Calculations on Mg2ZrRh4Ge in P4/mmm with DFT (PBEsol) yield a density of states within about 0.2 eV of the Fermi level of 0.270 states/eV per atom, a shear modulus (Hill average) of 68.71 GPa, a Young's modulus (Hill average) of 182.1 GPa, an elastic constant C11 of 262.7 GPa, an elastic constant C12 of 107.4 GPa and an elastic constant C13 of 150.2 GPa.
Calculations on SrCuSb in P6_3/mmc with DFT-LDA yield a density of states within about 0.2 eV of the Fermi level of 0.164 states/eV per atom.
Calculations on CO2 in Pa-3 (at 4 GPa) with rVV10 (remark: without LO-TO splitting) yield a top optical phonon of 2319 cm-1. In experiments on CO2 (alpha-CO2 (cubic), Pa-3), the highest zone-centre phonon is 2344 cm⁻¹ (film, 65 K, infrared transmission spectroscopy).
Calculations on Cs2RuI6 in Fm-3m (on the lattice of Rb2RuI6) with SCAN+rVV10 yield a largest spin moment on one atom of 1.415 μB.
With Hartree-Fock, we obtain for PbCd4S3Se2 in Imm2 a calculated band gap of 7.01 eV.
With rigid-ion Morse (force field), we obtain for NiAs-type BaO in P63/mmc (-2.4% biaxial strain in the (11-20) plane, other dimensions held) an energy relative to the unstrained cell of 10.89 meV/atom and a mean in-plane stress, positive in tension of -3.656 GPa.
Calculations on Rb2CaMgSb2 in P-4m2 (+0.5% uniaxial strain along [001]) with HSE06 hybrid DFT yield a mean transverse strain of -0.130 %.
With TASK, we obtain for LuAlH6 in R-3m a calculated band gap of 3.38 eV.
Calculations on Hf2Ge in I4/mcm ([001] axis strained uniaxially by +0.5%) with DFT (PBEsol) yield an energy relative to the unstrained cell of 0.334 meV/atom and a uniaxial stress, positive in tension of 1.180 GPa.
Calculations on YIn2Ga2P5 in Immm with MACE-MPA-0 (machine-learned potential) (remark: without LO-TO splitting) yield a top optical phonon of 286 cm-1.
With PET-OMAD-S (machine-learned potential), we obtain for SrCaSe4 in P4/nbm an energy of formation of -1.35 eV/atom.
With r2SCAN+D3(BJ), we obtain for C6H12AgN2O8 in P-1 (biaxially strained by +1.2% in the (001) plane) a calculated band gap of 0.00 eV.
With PET-OMat-S (machine-learned potential), we obtain for Pb2FeH6 in Fm-3m a volume of 11.4 Å³/atom.
Calculations on KMgBiF6 in P312 (at 3 GPa) with HSE06+BSE yield a binding energy of the lowest direct exciton of 1.905 eV, an energy of the lowest bright exciton of 4.040 eV and a refractive index at 589 nm with excitons of 1.637.
With WC, we obtain for LiCrSe2 in R-3m a volume of 18.0 Å³/atom.
Calculations on dolomite CaMgC2O6 in R-3 with DFT (PBEsol) (remark: doubtful: two programs disagree under PBEsol) yield a mean electron mass of 1.85 m_e.